{"compound": "Mo3Zr4", "space_group": "I4/mmm, no. 139", "method": "PET-OMat-S (machine-learned potential)", "lowest optical phonon at the zone centre (negative if imaginary) [cm⁻¹]": 17.35}
{"compound": "PtGe3SSe3", "space_group": "Cm, no. 8", "method": "r2SCAN meta-GGA", "remark": "doubtful: it relaxed to a cell whose proportions differ from the given one's by over 8%", "transverse speed of sound in a polycrystal [km/s]": 1.236, "elastic Debye temperature [K]": 140.7}
{"compound": "ZrRuFeAl", "space_group": "F-43m", "method": "TM", "volume [Å³ per atom]": 14.5}
{"compound": "Bi5As4Te", "space_group": "Immm, no. 71", "method": "r2SCAN meta-GGA", "lattice constant a [Å]": 4.170, "lattice constant b [Å]": 6.069, "lattice constant c [Å]": 22.41, "density [g/cm³]": 8.620, "mean distance to the nearest neighbour [Å]": 2.937, "shortest distance from Te to its first shell of neighbours [Å]": 3.035}
{"compound": "Rb2Pt3S4", "space_group": "Fmmm", "system": "-3% biaxial strain in the (001) plane", "measured": "unstrained Rb2Pt3S4 (Fmmm): volume = 25.59 Å³/atom (diffraction)", "method": "MACE-MPA-0 (machine-learned potential)", "remark": "doubtful: it relaxed to a cell whose proportions differ from the given one's by over 8%", "volume [Å³ per atom]": 25.6}
{"compound": "manganese aluminium boride MAB phase", "space_group": "Cmmm, no. 65", "system": "+1% axial strain in the [001] direction", "measured": "unstrained Mn2AlB2 (Cmmm): volume = 9.35 Å³/atom (diffraction)", "method": "HISS", "remark": "doubtful: the run may have ended in a false, metastable or unconverged electronic or spin state", "volume [Å³ per atom]": 9.0}
{"compound": "GaInP2", "space_group": "P3m1, no. 156", "system": "(0001) biaxial strain, ε = -1.5%", "method": "HSE06 hybrid DFT", "lattice constant a [Å]": 3.942, "lattice constant c [Å]": 19.96, "density [g/cm³]": 4.570, "mean distance to the nearest neighbour [Å]": 2.420, "shortest distance from Ga to its first shell of neighbours [Å]": 2.363, "longest distance from Ga to its first shell of neighbours [Å]": 2.401}
{"compound": "Ti2ZrSe4Te2", "space_group": "P-3m1", "method": "r2SCAN+D3(BJ)", "density of states within about 0.2 eV of the Fermi level [states/eV per atom]": 0.259}
{"compound": "y-YPS", "system": "(001) biaxial strain, ε = +1%", "measured": "unstrained Y2Si2O7 (P21/m): volume = 12.79 Å³/atom (diffraction)", "method": "DFT (PBEsol)", "volume [Å³ per atom]": 12.9}
{"compound": "Al2PtTi", "space_group": "P4/mmm, no. 123", "system": "at the lattice parameters of TiNiAl2", "method": "DFT (PBEsol)", "density of states within about 0.2 eV of the Fermi level [states/eV per atom]": 0.330, "mean Fermi velocity [10⁵ m/s]": 4.386}
{"compound": "AlGa4In3As8", "space_group": "Pm, no. 6", "system": "(010) biaxial strain, ε = +1%", "method": "OFR2", "volume [Å³ per atom]": 24.8}
{"compound": "Co10MoNb", "space_group": "R-3, no. 148", "method": "SevenNet-l3i5 (machine-learned potential)", "shear modulus (Hill average) [GPa]": 61.49, "Young's modulus (Hill average) [GPa]": 167.4, "elastic constant C11 [GPa]": 289.4, "elastic constant C12 [GPa]": 190.4, "elastic constant C13 [GPa]": 126.9, "elastic constant C33 [GPa]": 338.8}
{"compound": "Pt3PdZr4Ge4", "space_group": "Pm, no. 6", "method": "r2SCAN-L", "remark": "doubtful: the average over energy may be far from the value at the Fermi level itself, and can even change the other way", "density of states within about 0.4 eV of the Fermi level [states/eV per atom]": 0.287}
{"compound": "neptunium(III) bromide", "space_group": "P63/m, no. 176", "system": "under biaxial strain of +2.4% in the (0001) plane, other dimensions fixed", "method": "HSE06 hybrid DFT", "computed band gap [eV]": 3.43}
{"compound": "Ti4CoCu3", "space_group": "I4mm", "system": "+1.6% biaxial strain in the (001) plane, other dimensions held", "method": "SevenNet-l3i5 (machine-learned potential)", "energy relative to the unstrained cell [meV/atom]": 6.741, "mean in-plane stress, positive in tension [GPa]": 4.630}
{"compound": "SrHOCl", "space_group": "P63mc, no. 186", "system": "(11-20) biaxial strain, ε = +1.5%", "method": "HSE06 hybrid DFT", "mean electron effective mass [electron masses]": 0.41}